Simulation summary

At the GGA-PBEsol level, AlB5N4P2 [Cm] shows a volume of 11.2 Å³ per atom. At the PET-OMat-S (machine-learned potential) level, TaCrP8 [C2] shows a volume of 16.1 Å³ per atom. According to PET-OMAD-S (machine-learned potential), B2 TiCu [Pm-3m] has a volume of 14.0 Å³ per atom. In experiments on TiCu (P4/mmm), the volume is 14.08 Å³/atom (diffraction). According to DFT-LDA, L11 NiCu [R-3m] (-1.6% uniaxial strain along [1-100]) has a volume of 10.3 Å³ per atom.